Computed values

Ti4CN3 [R-3m] was studied in a Pourbaix diagram (r2SCAN, with tabulated energies of ions and oxides), where its atomic fraction lost to dissolution or gas evolution at pH 0 and 0 V (excluding O and H) equals 100 %, its Pilling–Bedworth ratio for the O-containing solids formed at pH 0 and 0 V equals 0.0 and its Pourbaix decomposition energy at pH 0 and 0 V equals 1.30 eV/atom.